| Compound | Symmetry | Case | Method | Result | observed |
|---|---|---|---|---|---|
| Al₅CuRh₄ | P6̄m2, No. 187 | - | r2SCAN | density of electronic states g(E) within roughly 0.2 eV on either side of the Fermi level 0.583 states/eV per atom | - |
| HfZr2CN2 | Imm2 | - | PBEsol | density of electronic states g(E) within roughly 0.2 eV on either side of the Fermi level 0.279 states/eV per atom; isotropic shear modulus μ (Hill approximation) 177.1 GPa; Young's modulus (Voigt–Reuss–Hill average) 433.7 GPa; Drude ħω_p (rms average over x, y and z) 6.943 eV; direction-averaged ρλ 9.224 10⁻¹⁶ Ω m²; isotropic Poisson ratio (VRH) 0.225 | - |
| cubic perovskite FeBaO₃ | - | P = 1.5 GPa | HSE06 | density of electronic states g(E) within roughly 0.2 eV on either side of the Fermi level 0.089 states/eV per atom; spin polarization near the Fermi level 100 %; largest atomic spin magnetic moment 3.709 μ_B | - |
| Al₂PtTi | Fm3̄m, No. 225 | - | r2SCAN+D3(BJ)-ATM | density of electronic states g(E) within roughly 0.2 eV on either side of the Fermi level 0.453 states/eV per atom; mean Fermi speed 4.302 10⁵ m/s; spin polarization near the Fermi level 81.46 %; largest atomic spin magnetic moment 1.596 μ_B | - |
| Ni5SiP | P4/mmm | - | HSE06 | density of electronic states g(E) within roughly 0.2 eV on either side of the Fermi level 0.395 states/eV per atom | - |
| Pb₃PtSr | I4mm, No. 107 | P = 5 GPa | HSE06 | density of electronic states g(E) within roughly 0.2 eV on either side of the Fermi level 0.254 states/eV per atom | - |
| HgLiN | R3m, No. 160 | fixed LiCdN cell | PBEsol | density of electronic states g(E) within roughly 0.2 eV on either side of the Fermi level 0.206 states/eV per atom | - |
| AlFe | Imma, No. 74 | +3% (001) biaxial strain | PBEsol | density of electronic states g(E) within roughly 0.2 eV on either side of the Fermi level 0.747 states/eV per atom; mean Fermi speed 3.158 10⁵ m/s; spin polarization near the Fermi level -40.44 %; largest atomic spin magnetic moment 1.964 μ_B; ΔE vs. the undeformed cell 18.71 meV/atom; average of the two in-plane principal stresses (tension taken as positive) 7.773 GPa | unstrained AlFe (Pm-3m): ordered moment = 0 μB (for Fe) |
| YMgAl | Imma | - | HSE06 | density of electronic states g(E) within roughly 0.2 eV on either side of the Fermi level 0.552 states/eV per atom | - |
| ZnNb₂C | P6₃/mmc, No. 194 | - | MS0 | density of electronic states g(E) within roughly 0.2 eV on either side of the Fermi level 0.344 states/eV per atom | - |
| NiLa₂Si₃ | Pmm2, No. 25 | - | PBEsol | density of electronic states g(E) within roughly 0.2 eV on either side of the Fermi level 0.465 states/eV per atom; Drude ħω_p (rms average over x, y and z) 2.292 eV; direction-averaged ρλ 35.98 10⁻¹⁶ Ω m² | - |
| Ti₃La | Cmmm, No. 65 | fixed LaSc₃ cell | LDA | density of electronic states g(E) within roughly 0.2 eV on either side of the Fermi level 2.356 states/eV per atom; mean Fermi speed 2.009 10⁵ m/s; largest atomic spin magnetic moment 0.000 μ_B | - |
| Sn₃Ge₅ | P4̄m2, No. 115 | -1.5% (110) biaxial strain | rSCAN | density of electronic states g(E) within roughly 0.2 eV on either side of the Fermi level 0.028 states/eV per atom | - |
| TaMn4Os | F-43m | - | HSE06 | density of electronic states g(E) within roughly 0.2 eV on either side of the Fermi level 0.485 states/eV per atom; isotropic shear modulus μ (Hill approximation) 126.6 GPa; Young's modulus (Voigt–Reuss–Hill average) 333.6 GPa; elastic stiffness coefficient c11 451.3 GPa; elastic stiffness coefficient c12 232.7 GPa; elastic stiffness coefficient c44 139.6 GPa | - |
| Sn₂TiSe₆ | C2/m, No. 12 | under uniaxial strain of -3.6% in the [010] direction | r2SCAN+rVV10 | density of electronic states g(E) within roughly 0.2 eV on either side of the Fermi level 0.186 states/eV per atom | - |
| IrTi₅ | Cmmm, No. 65 | - | PBEsol | density of electronic states g(E) within roughly 0.2 eV on either side of the Fermi level 1.361 states/eV per atom; isotropic shear modulus μ (Hill approximation) 53.71 GPa; Young's modulus (Voigt–Reuss–Hill average) 143.6 GPa; isotropic Poisson ratio (VRH) 0.337; longitudinal wave velocity of the polycrystalline aggregate 5.361 km s⁻¹; shear sound speed (polycrystalline) 2.656 km s⁻¹ | - |